formula & space group & case & experimental value & method & result \\
\hline
TaS2 & - & sheet & - & PBEsol & work function 5.18 eV \\
β-GaS & P63/mmc & sheet, 2 layers & GaS (beta-GaS, hexagonal layered, P63/mmc): band gap = 2.44 eV (few layers, 10.3 nm, spectroscopic imaging ellipsometry) & PBE+D3(BJ) & computed energy gap 2.10 eV \\
V2AlC MAX phase & P63/mmc & - & - & PBEsol & N(E) within ~0.4 eV of EF 0.537 states/eV per atom \\
MgAl2 & P-3m1, No. 164 & (10-11) slab, 10.1 Å film & - & EAM (force field) & surface energy σ 0.69 J m-2 \\